Q: What does TM give for Be3CdSe2Te2 in C2?
A: The formation energy is -0.47 eV per atom.

In the lab, CaMoO4 (I41/a) shows a band gap of 3.79 eV (tetragonal scheelite, powder, UV-vis diffuse reflectance).
Q: What does vdW-DF3-opt2 give for scheelite-type CaMoO4 in #88?
A: The computed smallest direct gap is 3.301 eV.

Q: What does PET-OMat-S (machine-learned potential) give for Au2CuSiTe4 in #82?
A: The lowest optical phonon at the zone centre (negative if imaginary) is 30.18 cm⁻¹.

Q: What does LDA (VWN) give for Pt2NiGa in #123 (sheared by +6.75% between the [001] and [100] axes)?
A: The net magnetic moment is 0.00 μB per atom.